Computed values

## KBr2Cl (space group P2/m, monoclinic)
r2SCAN+rVV10 results
remark: without LO-TO splitting
top optical phonon: 250 cm-1

## NaLi3Zr2N4 (space group P3m1)
r2SCAN results
remark: without LO-TO splitting
top optical phonon: 659 cm-1

## K3TlF6 (space group Pn-3, cubic)
r2SCAN results
remark: without LO-TO splitting
top optical phonon: 465 cm-1

## KNaB2O4 (space group R32, rhombohedral)
PBEsol results
remark: without LO-TO splitting
top optical phonon: 1539 cm-1

## Cs2AgBiBr6 double perovskite
r2SCAN+rVV10 results
remark: without LO-TO splitting
top optical phonon: 182 cm-1
experimental value: highest zone-centre phonon = 175 cm⁻¹ (single crystal, Raman spectroscopy at 532 nm)

## Ba2Mg2SeS3 (space group Cm, monoclinic)
r2SCAN+rVV10 results
remark: without LO-TO splitting
top optical phonon: 408 cm-1

## PtP2H2 (space group P2_1/c, monoclinic)
r2SCAN+rVV10 results
remark: without LO-TO splitting
top optical phonon: 1977 cm-1

## BaSrNCl (space group R3m)
r2SCAN+rVV10 results
remark: without LO-TO splitting
top optical phonon: 389 cm-1

## LiScTe2 (space group P3m1, trigonal)
r2SCAN+rVV10 results
remark: without LO-TO splitting
top optical phonon: 349 cm-1

## NaLaS2 (space group R-3m, rhombohedral)
r2SCAN+rVV10 results
remark: without LO-TO splitting
top optical phonon: 250 cm-1

## NaNbO3 (space group R3c)
r2SCAN results
remark: without LO-TO splitting
top optical phonon: 916 cm-1

## Cs2NaGaAs2 (space group Ibam)
r2SCAN+rVV10 results
remark: without LO-TO splitting
top optical phonon: 220 cm-1